First-principles data

- LuHfBi (I4/mmm, no. 139): r2SCAN meta-GGA net magnetization 0.00 μ_B/atom
- lithium scandium tetrafluoride (I4_1/a, no. 88): r2SCAN meta-GGA E_f -3.90 eV atom⁻¹
- VMo2C2 (Cmc2_1, no. 36): r2SCAN meta-GGA modulus of rigidity 160 GPa, Young modulus 403 GPa
- EuNi4Cu (P-6m2): r2SCAN meta-GGA highest magnetic moment on any atom 6.63 μB, saturation magnetic polarisation Js 0.71 T, absolute value of the spin polarization at EF 78 %, energetic preference for ferromagnetism over the lowest-lying alternative ordering -25 meV per magnetic atom
- CoTiO3 (R-3): r2SCAN+U+rVV10 highest magnetic moment on any atom 2.58 μB, saturation magnetic polarisation Js 0.00 T, energetic preference for ferromagnetism over the lowest-lying alternative ordering -3 meV per magnetic atom; vs experiment: ordered moment 3.08 μB (for Co, at 1.5 K, by neutron diffraction, on a powder)
- TlMo3Se3 (P6_3/m, no. 176): HSE06 hybrid DFT computed band-gap energy 0.00 eV; vs experiment: band gap 0 eV (a metal, no gap)
- CuPaO3 (C2/m, no. 12): r2SCAN meta-GGA computed band-gap energy 1.91 eV
- Mn4Co4BP3 (Pmn2_1, no. 31): r2SCAN meta-GGA density ρ 7.11 g/cm^3, energy above the lowest-energy combination of other phases 36 meV/atom, cohesive energy 4.55 eV atom⁻¹, DOS at EF 0.32 per eV per atom
- V7Ir9 (I4/mmm): DFT (PBE) modulus of rigidity 136.4 GPa, Young modulus 353 GPa
- Mg3SbAs (C2/m, no. 12): HSE06+D3 net magnetization 0.00 μ_B/atom
- Dy3Tl5 (Cmcm, no. 63): DFT (PBE) cell volume per atom 27.2 Å3/atom
- Cs2AgBiF6 (Fm-3m, no. 225): HSE06 hybrid DFT computed band-gap energy 4.39 eV
- face-centered cubic aluminium: DFT (PBE) E_f 0.00 eV atom⁻¹
- calcite-type scandium orthoborate: DFT (PBEsol) PBEsol (∂P/∂T)_V at 300 K 2.49 MPa/K
- Y2CrO4 (I4/mmm, no. 139): r2SCAN+U net magnetization 0.00 μ_B/atom
- CsFe2O3(OH) (P2_1, no. 4): DFT (PBE) net magnetization 0.75 μ_B/atom
- manganese(IV) fluoride (I4_1md, no. 109), element: Li: r2SCANh mean binding energy of Li in the voids 5.48 eV per atom, mean voltage on filling with Li 5.48 V, swelling on filling with Li 11.2 %, Li atoms taken up per formula unit 0.5, computed band gap once filled with Li 2.73 eV, mean voltage of filling it with Li 5.48 V
- Rb2MgTi5O12 (Imm2, no. 44): r2SCAN+rVV10 computed band-gap energy 3.40 eV
- (C6O2Cl4)(Cl2) (P2_1/c, no. 14): r2SCAN+D4 cell volume per atom 18.2 Å3/atom
- L11 PtCu (R-3m): r2SCAN meta-GGA computed band-gap energy 0.00 eV
- NaPt2P (P4/nmm, no. 129): r2SCAN meta-GGA net magnetization 0.00 μ_B/atom
- CsPdF3 (I4/mcm, no. 140): r2SCAN meta-GGA density ρ 5.49 g/cm^3, energy above the lowest-energy combination of other phases 60 meV/atom, cohesive energy 3.57 eV atom⁻¹
- TlYbI3 (R-3): r2SCAN meta-GGA E_f -1.33 eV atom⁻¹
- B33 ZrNi: DFT (PBE) cell volume per atom 16.8 Å3/atom; vs experiment: volume 16.65 Å³/atom (diffraction)